[evGW0 from r2SCAN] C₂H₆Te₂ [C2/c, #15]: evGW0 direct band gap = 3.09 eV
[evGW0 from r2SCAN] ordered Ga₀.₂₅Al₀.₇₅N [Pm, #6]: evGW0 direct band gap = 5.73 eV; vs measured: Ga0.25Al0.75N (alloy, wurtzite, P63mc): band gap = 5.25 eV (film, 300 K, deep-UV photoluminescence)
[evGW0 from r2SCAN] half-Heusler TiPtGe [F-43m, #216]: evGW0 direct band gap = 2.15 eV
[evGW0 from r2SCAN] β-sodium aluminate: evGW0 direct band gap = 7.83 eV
[evGW0 from r2SCAN] C₃O₆N₈ [P2₁2₁2, #18]: evGW0 direct band gap = 6.39 eV
[evGW0 from r2SCAN] quartz-type gallium phosphate: evGW0 direct band gap = 8.85 eV; vs measured: band gap = 7.1 eV
[evGW0 from r2SCAN] Sr₃As₄ [Fdd2, #43]: evGW0 direct band gap = 1.69 eV
[evGW0 from r2SCAN] ferroelectric lithium tantalate [R3c, #161]: evGW0 direct band gap = 6.21 eV; vs measured: smallest direct gap = 4.9 eV (298 K)